Computed values

Compound & Symmetry & System & experiment & Method & Result \\
\hline
trigonal Al2C2Cr3Hf & #156 & - & - & r2SCAN+rVV10 & density of states within about 0.2 eV of the Fermi energy 0.571 states/eV per atom \\
trigonal Hf3O2Te2Zr & #156 & cell parameters taken from Hf3ZrC2Te2 & - & LDA & density of states within about 0.2 eV of the Fermi energy 0.577 states/eV per atom \\
tetragonal Co4Ir & #87 & - & - & PBEsol & density of states within about 0.2 eV of the Fermi energy 1.646 states/eV per atom; spin polarisation near the Fermi level -4.34 %; largest local magnetic moment (spin contribution) 1.221 Bohr magnetons; magnetocrystalline anisotropy energy (MAE, easy axis positive) 1.141 meV per atom; uniaxial magnetocrystalline anisotropy constant Ku (positive for easy axis) 16.58 MJ/m³; element-resolved orbital moment for the most magnetic element 0.089 Bohr magnetons \\
tetragonal CoPd2Zn & #99 & - & - & mBEEF & density of states within about 0.2 eV of the Fermi energy 0.506 states/eV per atom; Fermi velocity averaged over the Fermi surface 4.681 10⁵ m/s; spin polarisation near the Fermi level -25.41 %; largest local magnetic moment (spin contribution) 1.929 Bohr magnetons \\
trigonal NiPt5Rh4 & #156 & - & - & PBEsol & density of states within about 0.2 eV of the Fermi energy 1.778 states/eV per atom; spin polarisation near the Fermi level -9.41 %; largest local magnetic moment (spin contribution) 0.874 Bohr magnetons \\
tetragonal BCo2 & #140 & uniaxial [110] strain of +0.5% & unstrained BCo2 (tetragonal CuAl2-type, I4/mcm): ordered moment 0.8 μB (for Co) & r²SCAN & density of states within about 0.2 eV of the Fermi energy 0.572 states/eV per atom; spin polarisation near the Fermi level -65.08 %; largest local magnetic moment (spin contribution) 1.462 Bohr magnetons \\
monoclinic Se4TiZr & #10 & - & - & vdW-DF-C09 & density of states within about 0.2 eV of the Fermi energy 0.156 states/eV per atom \\
orthorhombic AsGaP2Sb2 & #44 & cell parameters taken from In2GaP2As & - & WC & density of states within about 0.2 eV of the Fermi energy 0.471 states/eV per atom \\
MnCo2Ir2ZnGa2 & P4mm & - & - & rVV10 & density of states within about 0.2 eV of the Fermi energy 0.653 states/eV per atom; spin polarisation near the Fermi level 49.32 %; largest local magnetic moment (spin contribution) 2.859 Bohr magnetons \\
tetragonal AlMn5Si2 & #139 & - & - & r²SCAN & density of states within about 0.2 eV of the Fermi energy 0.549 states/eV per atom; spin polarisation near the Fermi level -68.81 %; largest local magnetic moment (spin contribution) 1.276 Bohr magnetons \\
orthorhombic GeHfSi2W2 & #38 & - & - & r²SCAN & density of states within about 0.2 eV of the Fermi energy 0.406 states/eV per atom \\
trigonal Re7Ta2 & #164 & - & - & sX-LDA & density of states within about 0.2 eV of the Fermi energy 0.660 states/eV per atom \\